HSE06 run on ThCr2Si2-type LaCo2P2 (space group I4/mmm), at 6 GPa finished: density of states N(E) averaged over approximately EF ± 0.2 eV = 0.407 states/eV per atom, near-EF spin polarization = 12.71 %, largest single-site spin moment (m_max) = 0.888 μB [observed: LaCo2P2 (I4/mmm) at ambient pressure: ordered moment = 0.46 μB (single crystal, for Co, 2 K, spontaneous magnetisation per Co)]
r2SCAN-L run on WPd2 (space group Immm), +1% biaxial strain in the (001) plane finished: density of states N(E) averaged over approximately EF ± 0.2 eV = 0.592 states/eV per atom, mean Fermi speed = 4.927 10⁵ m/s, strain-induced change in total energy = 3.692 meV atom⁻¹, mean in-plane stress σ∥ (positive = tensile) = 4.464 GPa